Calculated properties

r²SCAN predicts that Ta₂Zn intermetallic in No. 69 (uniaxially strained by +1% along [010]) has a calculated E_gap of 0.00 eV.

BEEF-vdW predicts that SSeV in No. 8 has a calculated E_gap of 0.00 eV.

HSE06 gives La₄PtS₂Se in No. 74 (ordered, space group Imma, 46% unlike pairs) a calculated E_gap of 0.00 eV.

HSE06 gives strontium chromium niobium oxide (Sr₂CrNbO₆) in No. 12 (antiferromagnetic order between adjacent (110) planes) a calculated E_gap of 3.74 eV. In the lab, Sr2CrNbO6 (Fm-3m) shows a band gap of 2.36 eV (diffuse reflectance).

r²SCAN predicts that ordered Sr₀.₅Ca₀.₅NbO₃ in No. 123 has a calculated E_gap of 0.00 eV.

optB88-vdW gives BiBrPo in No. 156 (uniaxially strained by +3% along [112̄0]) a calculated E_gap of 0.60 eV.

r²SCAN+D3(BJ)-ATM gives tantalum molybdenum sulfide (TaMo₃S₈) in No. 44 a calculated E_gap of 0.00 eV.

HSE06+D3(BJ) predicts that C₂₈H₁₈N₂O₂ in No. 14 (pressure: 1.5 GPa) has a calculated E_gap of 0.92 eV. Experimentally, C28H18N2O2 (P21/c) has an optical gap of 1.7 eV (film, UV-vis absorption edge).

HSE06+D3 predicts that C₂H₄O₂SSe in No. 7 has a calculated E_gap of 4.42 eV.

PBEsol+DMFT gives MnFe2Al4 in R-3m (at 5 GPa) a calculated E_gap of 0.00 eV.

r²SCAN predicts that Mg₂S₂TeZn in No. 156 has a calculated E_gap of 0.00 eV.

HSE06 predicts that silver hafnium fluoride (Ag₃HfF₇) in No. 8 (uniaxially strained by -1.2% along [100]) has a calculated E_gap of 3.44 eV.

HSE12s predicts that silver platinum boride (AgPtB) in No. 164 (uniaxially strained by -1% along [112̄0]) has a calculated E_gap of 0.00 eV.

HSE06 predicts that barium nickel oxide (BaNiO₂) in No. 63 (+2.4% biaxial (100) strain at constant perpendicular cell length) has a calculated E_gap of 3.05 eV.

PBEsol gives Mn₆S₄SeTe in No. 8 (uniaxial strain ∥ [001]: +1.5%, transverse dimensions constant) (remark: not the ground state) a calculated E_gap of 0.00 eV.

HSEsol predicts that C₇H₉NO₂Se in No. 1 (uniaxially strained by +2.4% along [001]) has a calculated E_gap of 5.16 eV.